First-principles data

When PbTh₂N [P4/nmm] is calculated with r²SCAN, the V/N is 25.8 Å3/atom.
We ran r²SCAN on IrRhPaBa [P2₁/m] and found that its V/N is 25.0 Å3/atom.
We ran r²SCAN on Pd₃K₂As [P6₃/mmc] and found that its V/N is 20.3 Å3/atom.
We ran r²SCAN on barium fluorozirconate [R-3] and found that its V/N is 14.9 Å3/atom. Measurements on BaZrF6 (Cmme) find a volume of 15.02 Å³/atom (293 K, diffraction).
When RaPtSi [P213] is calculated with r²SCAN, the V/N is 25.9 Å3/atom.
When Cu₇Lu₂ [C2/m] is calculated with r²SCAN, the V/N is 14.5 Å3/atom.
When BaPoO₃ [R-3] is calculated with r²SCAN, the V/N is 19.6 Å3/atom.
We ran rev-vdW-DF2 on PtPb₇I₁₆ [P-1] (no spin) and found that its V/N is 41.8 Å3/atom.